DFT results

Formula, Symmetry, Functional, Modulus of rigidity (G) [GPa], E [GPa], measured
hexagonal Al9Co2La, P6/mmm, DFT (PBEsol), 58, 146, -
rhombohedral KPt4, R-3m, DFT (r2SCAN), 66, 172, -
tetragonal La4Sb8Zn3, I-42m, r2SCAN+rVV10, 36, 90, -
tetragonal Cu11Mg4SbSn4Te20, I-42m, r2SCAN+rVV10, 19, 51, -
Ni3Ga2Si4, Immm, DFT (r2SCAN), 68, 179, -
hexagonal B2Re, -, DFT (r2SCAN), 291, 686, "shear modulus 273 GPa (hexagonal B2Re type, 295 K, resonant ultrasound spectroscopy), Young's modulus 661 GPa (hexagonal B2Re type, 295 K, resonant ultrasound spectroscopy)"
orthorhombic O12PtTi5, Pnc2, r2SCAN+U, 98, 258, -
rhombohedral CCdN2, R-3m, DFT (r2SCAN), 24, 66, -
rhombohedral ordered Ti13Ta1.5Nb1.5N16, R3m, DFT (r2SCAN), 192, 475, -
Mg10Mn3O16, Pmmm, r2SCAN+U, 101, 245, -
monoclinic SbSnTe3, P21/m, r2SCAN+rVV10, 11, 30, -
ilmenite-type CuO3V, R-3, r2SCAN+U, 31, 86, -
PrWN3, Pnma, DFT (r2SCAN), 114, 297, -
NiAg6Au17, Immm, DFT (r2SCAN), 26, 73, -
Mg3Si4O10(O2), P-1, r2SCAN+rVV10, 33, 85, -
monoclinic Ca2GdO6Ta, P21, DFT (r2SCAN), 69, 179, -
orthorhombic InNZr3, Cmcm, DFT (r2SCAN), 79, 198, -
cubic ordered InSb0.125P0.875, F-43m, r2SCAN+rVV10, 32, 82, -
NaLa7Bi7IO32, P2, DFT (r2SCAN), 44, 117, -
Rb2AlBO4, F-43m, DFT (r2SCAN), 72, 182, -
hexagonal AlCaPt2, P63/mmc, DFT (PBEsol), 42, 108, -
rhombohedral Co6O15Ta2Te2, R32, r2SCAN+U+rVV10, 38, 96, -
orthorhombic RuY2, Pnnm, DFT (r2SCAN), 23, 61, -
trigonal Ba6F11Li2N, P-3m1, DFT (r2SCAN), 19, 50, -
ThTaN3, Pnma, DFT (r2SCAN), 141, 358, -
triclinic FeKO8Si3, P-1, r2SCAN+U, 25, 65, -
thenardite-type Cd2O4Si, -, DFT (r2SCAN), 45, 122, -
monoclinic BeCs2SiTe4, C2, DFT (r2SCAN), 6, 16, -
cubic Tc2TiW, Fm-3m, DFT (r2SCAN), 141, 361, -
1T-TiTe2, P-3m1, r2SCAN+D4, 18, 45, -
Cd5ZnO6, C2/m, DFT (r2SCAN), 55, 146, -
monoclinic In8MoSb15Sn3TeZn4, Pm, r2SCAN+rVV10, 19, 50, -